First-principles data

Task: estimate the HSE result for Ta4Ir5Bi5 (space group I-4, No. 82).
Answer: volume 22.0 Å³/atom

Q: What does GGA-PBEsol give for YGa (space group Cmcm, No. 63) ([100] axis strained uniaxially by +2%)?
A: The volume is 23.3 Å³/atom.
Measurements on unstrained YGa (Cmcm) find a volume of 23.79 Å³/atom (diffraction).

Task: estimate the HSE result for Rb3TcO4 (space group I-42m, No. 121) ([100] axis strained uniaxially by +1%).
Answer: volume 21.7 Å³/atom

Q: What does r²SCAN give for WPt5 (space group P4/mmm, No. 123) (external pressure of 5 GPa)?
A: The volume is 15.1 Å³/atom.

Q: What does r²SCAN give for SrLaZn2Si2 (space group C2/c, No. 15)?
A: The volume is 23.1 Å³/atom.

Q: What does PET-MAD-S 1.6 (machine-learned potential) give for Hf2TiSiO8 (space group P2/m, No. 10) (external pressure of 6 GPa)?
A: The volume is 10.5 Å³/atom.

Task: estimate the GGA-PBEsol result for Ca4HgSn2 (space group R-3m).
Answer: volume 30.4 Å³/atom

Q: What does GGA-PBEsol give for Mn2CoIn (space group F-43m) (+3.6% biaxial strain in the (001) plane) (remark: doubtful)?
A: The volume is 13.6 Å³/atom.